[rev-vdW-DF2] beryl (Be3Al2Si6O18): a-axis length = 9.281 Å, c-axis length = 9.255 Å [experiment: a = 9.209, c = 9.19 Å (beryl)]
[HSEsol] MgNi3C (Pm-3m): formation energy per atom = -0.2 eV/atom
[an optimally tuned hybrid with spin-orbit coupling] zinc-blende CuCl (F-43m), on the r2SCAN structure: theoretical smallest valence-to-conduction band separation at the same k-point = 3.41 eV [experiment: band gap 3.4 eV (0 K)]
[BEEF-vdW] hauerite (MnS2) (Pa-3): isotropic shear modulus = 33.3 GPa, E_iso = 83.2 GPa, isotropic transverse contraction ratio = 0.248, single-crystal elastic constant C11 = 99.5 GPa, single-crystal elastic constant C12 = 32.8 GPa, single-crystal elastic constant C13 = 32.8 GPa
[BEEF-vdW] zinc blende CdSe: isotropic shear modulus = 13.8 GPa, E_iso = 37.2 GPa, isotropic transverse contraction ratio = 0.350, single-crystal elastic constant C11 = 52.0 GPa, single-crystal elastic constant C12 = 35.9 GPa, single-crystal elastic constant C13 = 35.9 GPa [experiment: CdSe (F-43m): Young's modulus 53 GPa (film, on GaSb (211)B substrate, nanoindentation); CdSe (P63mc): shear modulus 15.3 GPa, Poisson's ratio 0.37]
[LDA] Sn2P2Se6 (P21/c): formation energy per atom = -0.2 eV/atom
[B3LYP] rock salt KF, geometry: r2SCAN: theoretical smallest valence-to-conduction band separation at the same k-point = 8.48 eV [experiment: band gap 10.9 eV (rocksalt, 80 K, direct, Γ15(3/2)-Γ1 interband threshold, optical absorption)]
[rVV10] HoIr (Pm-3m): a-axis length = 3.440 Å [experiment: a = 3.383 Å (diffraction)]
[r²SCAN0] chalcopyrite MnGeAs2: formation energy per atom = -0.3 eV/atom
[r²SCAN+D3] hübnerite (MnWO4) (remark: D3 may have made this false): a-axis length = 4.759 Å, lattice parameter b = 5.723 Å, c-axis length = 4.971 Å, β = 91.01 degrees [experiment: a = 4.823, b = 5.753, c = 4.992 Å (monoclinic wolframite, 1.5 K, diffraction, on the paper's own axes)]
[optB88-vdW] Pd: a-axis length = 3.941 Å [experiment: a = 3.89 Å (fcc, 298 K)]
[MS2] Zr2InC MAX phase: bulk modulus B0 = 128 GPa [experiment: bulk modulus 127 GPa (MAX phase)]